Computed values

| crystal | symmetry | case | functional | remark | result | experiment |
|---|---|---|---|---|---|---|
| TaWTiC3 | R3 | - | vdW-DF2 | - | D(E) averaged from about 0.2 eV below to about 0.2 eV above EF 0.967 states/eV per atom | - |
| cinnabar HgTe | - | - | PET-OMAD-S (machine-learned potential) | without LO-TO splitting | highest Γ-point phonon frequency 169 cm-1 | HgTe (zinc blende, F-43m): highest zone-centre phonon = 116 cm⁻¹ (film, 1.5 K, resonant Raman scattering) |
| MoP2 | Cmc21, #36 | -1% equibiaxial strain in (100) | PET-MAD-S 1.6 (machine-learned potential) | - | volume per atom 15 Å³ per atom | - |
| GeSiO4 | I41md, #109 | +2% strain along [110], no Poisson relaxation | evGW@r2SCAN | - | calculated direct band gap 6.444 eV | - |